Calculated properties

Sr-åkermanite (strontium magnesium disilicate) (P-42<sub>1</sub>m)
functional: vdW-DF3-opt2
lattice constant a: 8.023 Å
lattice constant c: 5.163 Å
experimental value: a = 8.011, c = 5.164 Å (293 K, diffraction)

MnPS3 (C2/m)
functional: r2SCAN+D4
lattice constant a: 6.031 Å
lattice constant b: 10.451 Å
lattice constant c: 6.803 Å
cell angle β: 106.98 degrees
experimental value: a = 6.083, b = 10.534, c = 6.801 Å (powder XRD refinement, on the paper's own axes)

Heusler Ru<sub>2</sub>TiSn (Fm-3m)
functional: PBE+D3
lattice constant a: 6.229 Å

RbCuZrSe<sub>3</sub> (Cmcm)
functional: HSE06
lattice constant a: 3.919 Å
lattice constant b: 15.441 Å
lattice constant c: 10.213 Å
experimental value: a = 3.895 Å (single crystal, 293 K, single-crystal X-ray diffraction, on the paper's own axes)

lithium hydroxide (P4/nmm)
functional: BLYP
lattice constant a: 3.584 Å
lattice constant c: 4.992 Å
experimental value: a = 3.55, c = 4.35 Å (tetragonal)

rock-salt cesium fluoride
functional: PBEsol
lattice constant a: 5.958 Å
experimental value: a = 6.02 Å (NaCl structure, 293 K)

ferric selenite (P6<sub>3</sub>/m)
functional: r2SCANh
lattice constant a: 7.918 Å
lattice constant c: 7.340 Å
experimental value: a = 7.872, c = 7.326 Å (single crystal, single-crystal X-ray diffraction)

CaCl2-type CaBr2 (Pnnm)
functional: optB86b-vdW
lattice constant a: 6.500 Å
lattice constant b: 6.900 Å
lattice constant c: 4.293 Å
experimental value: a = 6.584, b = 6.871, c = 4.342 Å (diffraction, on the paper's own axes)

rock-salt lead(II) telluride
functional: vdW-DF2
lattice constant a: 6.794 Å
experimental value: a = 6.46 Å (cubic, 298 K)

LaV2Al20 (Fd-3m)
functional: optB88-vdW
lattice constant a: 14.615 Å
experimental value: a = 14.622 Å (CeCr2Al20-type cubic, powder, 300 K, X-ray diffraction)

CsCl-type TmCd
functional: optB88-vdW
lattice constant a: 3.671 Å
experimental value: a = 3.645 Å (diffraction)

GdFeO3 (Pnma)
functional: PBE0
lattice constant a: 5.609 Å
lattice constant b: 7.665 Å
lattice constant c: 5.343 Å
experimental value: a = 5.346, b = 5.6, c = 7.662 Å (orthorhombic perovskite, 293 K, Pbnm setting, powder XRD, on the paper's own axes)

spinel FeCr2S4 (Fd-3m)
functional: vdW-DF3-opt2
lattice constant a: 9.802 Å
experimental value: a = 9.995 Å (spinel)

EuGa2Se4 (Fddd)
functional: optB88-vdW
lattice constant a: 12.929 Å
lattice constant b: 21.360 Å
lattice constant c: 21.515 Å
experimental value: a = 12.736, b = 21.336, c = 21.579 Å (diffraction, on the paper's own axes)

YAg (Pm-3m)
functional: vdW-DF2
lattice constant a: 3.722 Å
experimental value: a = 3.61 Å (diffraction)

cubic boron arsenide (F-43m)
functional: revPBE+D3
lattice constant a: 4.743 Å
experimental value: a = 4.777 Å (cubic, 298 K)

rhombohedral bismuth iodide (R-3)
functional: PBE+D3
lattice constant a: 7.525 Å
lattice constant c: 20.632 Å
experimental value: a = 7.5, c = 20.65 Å (DO5)

Rh<sub>2</sub>TiSn (I4/mmm)
functional: LDA
lattice constant a: 4.048 Å
lattice constant c: 7.268 Å

Ni3Sn-type lanthanum trialuminide
functional: BLYP
lattice constant a: 6.851 Å
lattice constant c: 4.655 Å
experimental value: a = 6.667, c = 4.616 Å (Ni3Sn type, X-ray powder diffraction)

Bi6Cu3S10I (Pnma)
functional: r2SCAN+D4
lattice constant a: 17.481 Å
lattice constant b: 3.982 Å
lattice constant c: 27.293 Å
experimental value: a = 17.476, b = 4.008, c = 27.391 Å (296 K, diffraction, on the paper's own axes)

Ti3GeC2 (P63/mmc)
functional: B3LYP
lattice constant a: 3.108 Å
lattice constant c: 17.916 Å
experimental value: a = 3.07, c = 17.76 Å

potassium ferrite (Pbca)
functional: PBE+D3
lattice constant a: 5.554 Å
lattice constant b: 11.166 Å
lattice constant c: 15.916 Å
experimental value: a = 5.6, b = 11.26, c = 15.941 Å (320 K, neutron powder diffraction, on the paper's own axes)

B1 calcium selenide
functional: revPBE
lattice constant a: 6.021 Å
experimental value: a = 5.916 Å (X-ray diffraction)

CuAlTe2 (I-42d)
functional: LDA
lattice constant a: 5.936 Å
lattice constant c: 11.839 Å
experimental value: a = 5.96, c = 11.78 Å (experimental value quoted from Hahn et al.)